Computed values

Task: estimate the r²SCAN result for scheelite-type ZnSrF4 (+0.5% biaxial strain in the (100) plane).
Answer: lattice constant c 11.68 Å, density 4.387 g/cm³, mean distance to the nearest neighbour 2.018 Å, shortest distance from Sr to its first shell of neighbours 2.477 Å, longest distance from Sr to its first shell of neighbours 2.515 Å and strain normal to the (100) plane -0.639 %
Experimentally, unstrained ZnSrF4 (scheelite, I41/a) has a = 5.44, c = 11.645 Å.

Task: estimate the r²SCAN result for the Ta-Mn-Rh compound Ta5Mn4Rh [P4/mmm, No. 123] (remark: doubtful: two programs disagree under PBEsol).
Answer: lattice constant c 15.57 Å

Q: What does r2SCAN+D3(BJ) give for C2H9N11O8 [C2/c] (at 1.5 GPa) (remark: doubtful: two programs disagree under rVV10)?
A: The lattice constant c is 12.22 Å.
In experiments on C2H9N11O8 (C2/c), a = 11.892, b = 8.131, c = 13.038 Å (295 K, X-ray diffraction, on the paper's own axes).

Task: estimate the r²SCAN result for PbBPO5 [P3_121, No. 152] (+1.2% biaxial strain in the (10-10) plane).
Answer: lattice constant c 6.963 Å, density 5.655 g/cm³, mean distance to the nearest neighbour 1.621 Å, shortest distance from P to its first shell of neighbours 1.504 Å, longest distance from P to its first shell of neighbours 1.586 Å and strain normal to the (10-10) plane -0.842 %
Experimentally, unstrained PbBPO5 (P3121) has a = 6.851, c = 6.821 Å (diffraction).

Q: What does r²SCAN give for the titanium tantalum aluminum carbide Ti3TaAl2C2 [P3m1, No. 156] (+0.75% biaxial strain in the (10-10) plane)?
A: The lattice constant c is 13.90 Å, the density is 5.922 g/cm³, the mean distance to the nearest neighbour is 2.310 Å, the shortest distance from Ti to its first shell of neighbours is 2.101 Å, the longest distance from Ti to its first shell of neighbours is 2.121 Å and the strain normal to the (10-10) plane is -0.327 %.

Task: estimate the GGA-PBEsol result for the samarium scandium silicide SmScSi [I4/mmm, No. 139] (-2.4% biaxial strain in the (100) plane).
Answer: lattice constant c 15.30 Å, density 5.414 g/cm³, mean distance to the nearest neighbour 2.893 Å, shortest distance from Sm to its first shell of neighbours 3.066 Å, longest distance from Sm to its first shell of neighbours 3.728 Å and strain normal to the (100) plane 2.054 %
Measurements on unstrained SmScSi (I4/mmm) find a = 4.255, c = 15.56 Å (diffraction).

Q: What does r²SCAN give for the iron thallium oxide FeTlO3 [R-3, No. 148] (remark: doubtful: two programs disagree under PBEsol)?
A: The lattice constant c is 21.20 Å.

Q: What does r²SCAN give for the strontium platinum silicide Sr2Pt4Si3 [I-4m2, No. 119] (-2% biaxial strain in the (100) plane)?
A: The lattice constant c is 19.70 Å, the density is 10.01 g/cm³, the mean distance to the nearest neighbour is 2.570 Å, the shortest distance from Si to its first shell of neighbours is 2.355 Å, the longest distance from Si to its first shell of neighbours is 2.588 Å and the strain normal to the (100) plane is 2.389 %.

Q: What does r²SCAN give for CuAgHgSnTe4 [I-4] (+2.25% biaxial strain in the (001) plane)?
A: The lattice constant c is 12.79 Å, the density is 6.324 g/cm³, the mean distance to the nearest neighbour is 2.684 Å, the shortest distance from Te to its first shell of neighbours is 2.590 Å, the longest distance from Te to its first shell of neighbours is 2.902 Å and the strain normal to the (001) plane is -1.921 %.

Q: What does r2SCAN+D3(BJ) give for C2H6Mg [P2_1/c, No. 14] (remark: doubtful)?
A: The lattice constant c is 7.252 Å.

Task: estimate the r²SCAN result for the strontium bismuth oxide SrBi2O6 [P-31m, No. 162] (+3% uniaxial strain along [11-20]).
Answer: lattice constant c 5.317 Å, density 6.842 g/cm³, mean distance to the nearest neighbour 2.165 Å, shortest distance from O to its first shell of neighbours 2.114 Å, longest distance from O to its first shell of neighbours 2.143 Å and mean transverse strain -1.138 %
Measurements on unstrained SrBi2O6 (P-31m) find a = 5.541, c = 5.34 Å (diffraction).

Task: estimate the r²SCAN result for the Co-Ni-Al compound Co2NiAl5 [I4mm, No. 107] (+1.2% uniaxial strain along [100]).
Answer: lattice constant c 12.12 Å, density 5.239 g/cm³, mean distance to the nearest neighbour 2.477 Å, shortest distance from Co to its first shell of neighbours 2.447 Å, longest distance from Co to its first shell of neighbours 3.043 Å and mean transverse strain -0.586 %

Task: estimate the HSE result for the lanthanum silver tungsten oxide LaAgW2O8 [I-4, No. 82] (+0.5% uniaxial strain along [110]).
Answer: lattice constant c 11.63 Å, density 7.193 g/cm³, mean distance to the nearest neighbour 1.910 Å, shortest distance from Ag to its first shell of neighbours 2.565 Å, longest distance from Ag to its first shell of neighbours 2.663 Å and mean transverse strain -0.167 %

Q: What does HSE give for the cadmium mercury sulfide CdHgS2 [R3m, No. 160] (+1.5% biaxial strain in the (10-10) plane)?
A: The lattice constant c is 20.73 Å, the density is 6.003 g/cm³, the mean distance to the nearest neighbour is 2.564 Å, the shortest distance from S to its first shell of neighbours is 2.556 Å, the longest distance from S to its first shell of neighbours is 2.576 Å and the strain normal to the (10-10) plane is -1.583 %.

Q: What does r²SCAN give for U3Si [I4/mcm] (+0.8% biaxial strain in the (100) plane)?
A: The lattice constant c is 8.603 Å, the density is 16.10 g/cm³, the mean distance to the nearest neighbour is 2.867 Å, the shortest distance from U to its first shell of neighbours is 2.835 Å, the longest distance from U to its first shell of neighbours is 3.202 Å and the strain normal to the (100) plane is -0.451 %.
As measured, unstrained U3Si (I4/mcm) has a density of 15.6 g/cm³. As measured, unstrained U3Si (U3Si type, body-centered tetragonal, I4/mcm) has a = 6.029, c = 8.697 Å.

Q: What does r2SCAN+D3(BJ) give for Ta2Sn2S5Se3 [P3m1, No. 156] (at 3 GPa) (remark: doubtful)?
A: The lattice constant c is 23.09 Å.

Task: estimate the r²SCAN result for the Ta-Pd compound TaPd [P4/nmm, No. 129] (-1% uniaxial strain along [100]).
Answer: lattice constant c 6.086 Å, density 14.53 g/cm³, mean distance to the nearest neighbour 2.697 Å, shortest distance from Ta to its first shell of neighbours 2.697 Å, longest distance from Ta to its first shell of neighbours 3.313 Å and mean transverse strain 0.433 %

Q: What does r²SCAN give for Nb2C [P-3m1] (+0.75% biaxial strain in the (10-10) plane)?
A: The lattice constant c is 5.019 Å, the density is 7.683 g/cm³, the mean distance to the nearest neighbour is 2.193 Å, the shortest distance from C to its first shell of neighbours is 2.193 Å, the longest distance from C to its first shell of neighbours is 2.207 Å and the strain normal to the (10-10) plane is -0.543 %.
In experiments on unstrained Nb2C (Mo2C type, P-3m1), a = 3.122, c = 4.964 Å and the density is 7.85 g/cm³ (x-ray).

Task: estimate the r2SCAN+rVV10 result for the tin bismuth niobium oxide Sn2BiNbO6 [R3, No. 146] (+4.5% uniaxial strain along [11-20]).
Answer: lattice constant c 19.28 Å, density 5.983 g/cm³, mean distance to the nearest neighbour 2.062 Å, shortest distance from O to its first shell of neighbours 1.979 Å, longest distance from O to its first shell of neighbours 2.388 Å and mean transverse strain -1.886 %

Q: What does HSE give for Ga2Se2Te [I4_1md, No. 109] (+0.5% biaxial strain in the (100) plane)?
A: The lattice constant c is 10.94 Å, the density is 4.764 g/cm³, the mean distance to the nearest neighbour is 2.459 Å, the shortest distance from Ga to its first shell of neighbours is 2.432 Å, the longest distance from Ga to its first shell of neighbours is 2.569 Å and the strain normal to the (100) plane is -0.179 %.
In the lab, unstrained Ga2Se2Te (I41md) shows a = 7.261, c = 10.72 Å (diffraction).

Task: estimate the r²SCAN result for HfZrB4 [P6/mmm] (-1% biaxial strain in the (10-10) plane).
Answer: lattice constant c 6.963 Å, density 8.738 g/cm³, mean distance to the nearest neighbour 2.041 Å, shortest distance from B to its first shell of neighbours 1.806 Å, longest distance from B to its first shell of neighbours 1.827 Å and strain normal to the (10-10) plane 0.310 %

Q: What does HSE give for delafossite LaCuO2 [R-3m] (+0.8% biaxial strain in the (10-10) plane)?
A: The lattice constant c is 17.17 Å, the density is 5.335 g/cm³, the mean distance to the nearest neighbour is 1.972 Å, the shortest distance from La to its first shell of neighbours is 2.440 Å, the longest distance from La to its first shell of neighbours is 2.455 Å and the strain normal to the (10-10) plane is -0.683 %.
When unstrained LaCuO2 (delafossite, R-3m) is measured, a = 3.833, c = 17.092 Å.

Task: estimate the HSE result for chalcopyrite MgSiAs2 [I-42d] (-1.5% biaxial strain in the (100) plane).
Answer: lattice constant c 10.53 Å, density 3.659 g/cm³, mean distance to the nearest neighbour 2.408 Å, shortest distance from Mg to its first shell of neighbours 2.602 Å, longest distance from Mg to its first shell of neighbours 2.607 Å and strain normal to the (100) plane 1.428 %
In the lab, unstrained MgSiAs2 (I-42d) shows a = 5.908, c = 10.6 Å.

Q: What does r²SCAN give for the Ag-Cu compound AgCu [P4/mmm, No. 123] (-2% uniaxial strain along [100])?
A: The lattice constant c is 3.743 Å, the density is 9.900 g/cm³, the mean distance to the nearest neighbour is 2.710 Å, the shortest distance from Cu to its first shell of neighbours is 2.710 Å, the longest distance from Cu to its first shell of neighbours is 2.790 Å and the mean transverse strain is 0.843 %.
In experiments on unstrained AgCu (amorphous), the density is 9.75 g/cm³ (metallic glass).